DFT results

According to SevenNet-0 (machine-learned potential), a (010)-oriented surface of RhPt2Ge4 [C2/m] (film thickness 5.0 Å) has a γ_surf of 0.90 J m⁻².

According to r2SCAN, Bi substituting for Sn in BaAuSn [P63/mmc] (1 in 8) has a ΔE_sub of -0.51 eV.

At the MACE-MPA-0 (machine-learned potential) level, Co2CuSn4 [C2/m] shows a cell volume per atom of 18.9 Å3/atom.

According to HSE06, a neutral Ta vacancy (site 1 of 3) in Ta3WMo8 [P1] (24-atom cell) has a DOS within ~0.4 eV of E_F of 0.516 states/eV per atom.

According to HSE06, substitutional Ga on the Ge site (site 3 of 3) in Sn3Ge3Se2Te4 [P1] (1-in-6 replacement) has a computed width of the largest electronic gap close to E_F of 0.509 eV and a computed ε(lowest unoccupied) − ε(highest occupied) of 0.000 eV.

At the PBEsol level, KCN6O2 [P-1] shows a cell volume per atom of 13.2 Å3/atom.

According to N12, a (100)-oriented surface of Y4AsTe3 [I4/mmm] (film thickness 9.0 Å) (remark: doubtful) has a DOS within ~0.2 eV of E_F of 0.449 states/eV per atom.

At the r2SCAN+D3(BJ) level, an atomically thin sheet of TaNbCSe2 [P3m1] (1 layer thick) (remark: doubtful) shows a DOS within ~0.2 eV of E_F of 0.227 states/eV per atom.

At the mBEEF level, the neutral C vacancy in V3C2 [R-3c] (V-rich environment, 40 atoms per supercell) (remark: doubtful: it includes the strain energy of another functional's geometry) shows a ΔE_f of -0.04 eV.

At the r2SCAN+rVV10 level, a neutral P vacancy (6-fold site) in MnCo6P4 [P-6m2] (33-atom cell) shows a DOS within ~0.4 eV of E_F of 0.451 states/eV per atom, a near-E_F spin polarization of -23.11 %, a net μ_spin per cell of 19.51 μB and a largest on-site spin moment of 3.996 μB.

At the HSE06 level, Ag5Al3 [P-4m2] shows a DOS within ~0.4 eV of E_F of 0.217 states/eV per atom.

At the PBEsol level, Ti4SiC2S [Amm2] shows a DOS within ~0.4 eV of E_F of 0.341 states/eV per atom.

At the TASK level, a (010)-oriented surface of lithium azide (LiN3) (film thickness 8.2 Å) shows an E_vac − E_CBM of 0.98 eV.

At the PBEsol level, a (010)-oriented surface of ordered CdS0.75Se0.25 [C2/m] (film thickness 7.7 Å) shows an E_vac − E_CBM of 4.94 eV.

According to BEEF-vdW, a (110)-oriented surface of LuAg4 [I4/m] (film thickness 9.4 Å) (remark: doubtful: it includes the strain energy of another functional's geometry) has a γ_surf of 1.00 J m⁻².

According to TM, a neutral H interstitial in Y3InO [P63/mmc] (30-atom cell, from the pure elements) (remark: doubtful: it includes the strain energy of another functional's geometry) has a ΔE_f of -0.94 eV.

At the r2SCAN+D3(BJ)-ATM level, a (001)-oriented surface of TiNiSi-type YPdAl (film thickness 15.3 Å) shows a γ_surf of 1.70 J m⁻².

At the SevenNet-l3i5 (machine-learned potential) level, the neutral Cu vacancy in CuIn2Sn2 [C2/c] (30-atom host supercell, chemical potentials taken from the elemental phases) shows a ΔE_f of 0.21 eV.

According to SOGGA, a (100)-oriented surface of Au2ZnAl2 [Pmmn] (film thickness 10.7 Å) has a DOS within ~0.2 eV of E_F of 0.305 states/eV per atom.

According to r2SCAN+rVV10, Li substituting for W (6-fold site) in W2As3 [C2/m] (1 in 12) has a DOS within ~0.4 eV of E_F of 0.337 states/eV per atom.

According to HSE06, a (100)-oriented surface of LaIr2B2C [I4/mmm] (film thickness 9.6 Å) has a DOS within ~0.2 eV of E_F of 0.247 states/eV per atom.

According to LDA+U, substitutional Mg on the Zn site in CuZn2P2O8 [P-1] (1-in-4 replacement) has a net μ_spin per cell of 2 μB and a largest on-site spin moment of 0.678 μB.

At the BEEF-vdW level, La3Zn2CdGa9 [F222] shows a cell volume per atom of 21.2 Å3/atom.

According to r2SCAN, substitutional Si on the Ge site in BaGaGe [P63/mmc] (dopant: Si, 25%) has a lattice parameter a of 4.303 Å, a unit cell dimension c of 20.63 Å, a mean dopant-site bond length (CN = 3) of 2.485 Å and a relative change in volume per atom of -1.124 %.

At the PBEsol level, a neutral H interstitial in Ba2ScTiO6 [Fm-3m] (30-atom cell, from the pure elements) (remark: doubtful) shows a ΔE_f of -1.71 eV.

At the LAK level, MgS [I-43m] shows a cell volume per atom of 28.3 Å3/atom. When MgS (Fm-3m) is measured, the volume is 17.61 Å³/atom (diffraction).

At the r2SCAN+SOC level, a (0001)-oriented surface of V4Mo [R-3m] (film thickness 13.0 Å) shows a work function Φ of 3.80 eV.

According to PBEsol, a (100)-oriented surface of ordered Mg0.25Zn0.75O [I4/mmm] (film thickness 8.5 Å) has an E_vac − E_CBM of 3.77 eV.

At the r2SCAN level, the neutral Zr vacancy (site 2 of 2) in Zr2Ta2WC5 [Cm] (cell size N_atoms = 30) shows an average outward breathing displacement of the defect's nearest neighbours of 0.067 Å and a largest atomic shift in the host crystal of 0.127 Å.

According to r2SCAN, substitutional Lu on the Ti site in ilmenite nickel(II) titanate (1-in-8 replacement) (remark: not the ground state) has a computed width of the largest electronic gap close to E_F of 1.852 eV and a computed ε(lowest unoccupied) − ε(highest occupied) of 0.000 eV.

According to PBEsol, Fe3Co2Ni3 [P4mm] has an enthalpy of formation of 0.02 eV per atom.

According to PBEsol, Fe3AlSi2 [P4/mmm] has a wavenumber of the lowest-lying optical phonon at the Brillouin zone centre (negative if imaginary) of 147.2 cm⁻¹.